Computed values

Sr2AlNbO6 (C2/m), on the lattice of Sr2TiNbO6; DFT-HSE06; calculated band gap 4.46 eV
orthorhombic YSc$_{2}$GaN$_{4}$ (Pmmm); DFT-r2SCAN; formation energy -1.58 eV/atom
HfFePd6 (P4/mmm); PET-OMat-S (machine-learned potential); volume 15.4 Å³/atom
hexagonal ZnCN$_{2}$ (P6$_{3}$/mmc); DFT-HSE06; calculated band gap 3.15 eV [measured: ZnCN2 (I-42d): band gap = 4.32 eV (indirect gap)]
hexagonal Mg$_{3}$La$_{3}$Pt$_{2}$Ag (P$\bar{6}$2m); PET-OMat-S (machine-learned potential) (remark: without LO-TO splitting); highest zone-center phonon 234 cm-1
trigonal Mg$_{2}$PbCl$_{6}$ (P$\bar{3}$1m); mTASK (remark: doubtful); electron effective mass 0.94 m_e
trigonal Mn$_{2}$Fe$_{3}$Al$_{4}$ (P$\bar{3}$m1); PBEsol+SOC; density of states within about 0.2 eV of the Fermi level 0.888 states/eV per atom; largest spin moment on one atom 1.698 μB; largest orbital moment on one atom, in size 0.044 μB
tetragonal Li (I4/mmm); DFT-r2SCAN; bulk modulus 13 GPa [measured: Li (bcc, Im-3m): bulk modulus = 11.402 GPa (298 K, annealed)]
tetragonal FeCo$_{5}$Cd$_{2}$ (I4/mmm); DFT-PBEsol; magnetic moment 1.23 μB/atom
hexagonal Al$_{4}$SiC$_{4}$ (P6$_{3}$mc), under uniaxial strain of +2% in the [0001] direction, other dimensions fixed; DFT-HSE06; mean distance to the nearest neighbour 1.952 Å; shortest distance from Al to its first shell of neighbours 1.918 Å; longest distance from Al to its first shell of neighbours 2.236 Å
Au4AgGa (Cmmm); DFT-r2SCAN (remark: doubtful); lattice constant b 9.065 Å
Ti2N2Se (P-3m1); MACE-MPA-0 (machine-learned potential); elastic constant C44 60.81 GPa; Poisson's ratio (Hill average) 0.338; longitudinal speed of sound in a polycrystal 6.255 km/s; transverse speed of sound in a polycrystal 3.094 km/s; elastic Debye temperature 440.4 K
monoclinic Rb$_{3}$KCu$_{2}$Sb$_{2}$ (Pm), -1.2% [100] uniaxial strain; DFT-PBEsol; volume 34.0 Å³/atom
hexagonal LuBr$_{3}$ (P6$_{3}$/m); MS0 (remark: doubtful); hole mass (harmonic mean over directions) 0.713 m_e
hexagonal WMoS$_{2}$Se$_{2}$ (P$\bar{6}$m2); GFN1-xTB (tight binding) (remark: doubtful: it relaxed to a cell whose proportions differ from the given one's by over 8%); lowest optical phonon at the zone centre (negative if imaginary) 24.48 cm⁻¹
monoclinic N (P2$_{1}$), P = 3 GPa; rev-vdW-DF2 (remark: doubtful: the cell isn't fully relaxed); calculated band gap 6.25 eV [measured: N2 (Pa-3): optical gap = 8.5 eV (film, 6 K, VUV absorption)]